First-principles data

We ran DFT (r2SCAN) on tetragonal PaUN2 (P4/mmm, #123) (remark: the magnetic order is undecided) and found that its largest local moment is 1.38 μB, its saturation magnetisation μ_0M_s is 0.32 T, its magnitude of the spin polarization at the Fermi level is 40 % and its energy of the lowest non-ferromagnetic order relative to the ferromagnetic state is 2.1 meV per magnetic atom.
When CrB-type YSi is calculated with DFT (r2SCAN), the crystallographic density Dx is 4.47 g/cm³, the formation energy ΔEcp relative to the most competing phases is -77 meV per atom, the cohesion energy is 5.29 eV/atom and the DOS(EF) is 0.48 per eV per atom. When YSi (Cmcm) is measured, the density is 4.5 g/cm³ (Bf).
When Cd2SnO4 (Pbam) is calculated with hybrid DFT (HSE06), the computed minimum direct energy gap is 2.12 eV, the computed SOC-corrected band gap is 2.08 eV, the crystallographic density Dx is 7.64 g/cm³ and the formation energy ΔEcp relative to the most competing phases is 21 meV per atom.
We ran DFT (r2SCAN) on Na4Mo3O10Cl2 (Fmm2) and found that its crystallographic density Dx is 3.54 g/cm³, its formation energy ΔEcp relative to the most competing phases is 76 meV per atom and its cohesion energy is 4.83 eV/atom.
When rhombohedral Ra2LaTaO6 (R-3m, #166) is calculated with DFT (r2SCAN), the crystallographic density Dx is 7.95 g/cm³, the formation energy ΔEcp relative to the most competing phases is 134 meV per atom and the cohesion energy is 6.37 eV/atom.
We ran r²SCAN+rVV10 on KHfF5 (C2221) and found that its crystallographic density Dx is 4.10 g/cm³ and its cohesion energy is 5.55 eV/atom.
When tetragonal HfNiIr6 (P4/mmm, #123) is calculated with DFT (r2SCAN), the mean atomic volume is 14.4 Å3/atom.
We ran hybrid DFT (HSE06) on MgZn(SeCN)4 (P-1) and found that its computed E_gap is 4.08 eV.
We ran DFT (r2SCAN) on orthorhombic Sr3SiO (Imma, #74) and found that its average electron effective mass is 0.22 m0.
When CsSn(CO3)F (P-6m2) is calculated with DFT (r2SCAN), the mean atomic volume is 17.5 Å3/atom.
When rhombohedral TiWMoC3 (R3m, #160) is calculated with DFT (r2SCAN), the formation energy ΔEcp relative to the most competing phases is 7 meV per atom and the DOS(EF) is 0.11 per eV per atom.
When LiHg2In2 (I4/mmm) is calculated with r²SCAN+rVV10, for the best-conducting or the mean polarisation, the lowest plasmon energy (best-conducting or mean polarization) is 10.29 eV.
When hexagonal K2Ba2Pt (P63/mmc, #194) (wavelength: 633, thickness: 10) is calculated with r²SCAN, for the best-conducting or the mean polarisation, the lowest plasmon energy (best-conducting or mean polarization) is 2.31 eV.
We ran DFT (r2SCAN) on AgGaS2 (C222) (temperature: 300) and found that its lattice thermal conductivity along the most conductive direction at room temperature (BTE, r2SCAN) is 1.11 W m-1 K-1, its smallest eigenvalue of the κL tensor at room temperature (r2SCAN-BTE) is 0.70 W m-1 K-1, its max-to-min anisotropy ratio of the phonon thermal conductivity at room temperature from r²SCAN BTE calculations is 1.58, its average lattice thermal conductivity κL at room temperature without isotope scattering (Boltzmann transport equation, r2SCAN) is 0.89 W m-1 K-1, its mean fractional phonon linewidth ⟨Γ/ω⟩ at room temperature from r²SCAN is 3.4 % and its r2SCAN coherence fraction κC/(κP + κC) at room temperature is 18 %.
We ran hybrid DFT (HSE06) on tetragonal Na2SrSnS4 (I-42m, #121) and found that its computed minimum direct energy gap is 3.64 eV. Experiment gives Na2SrSnS4 (R3c) an optical gap of 3.12 eV (at an unstated temperature, from the absorption edge).
When rhombohedral CuGe2O3(PO4) (R3, #146) is calculated with r²SCAN+rVV10, the mean atomic volume is 12.7 Å3/atom.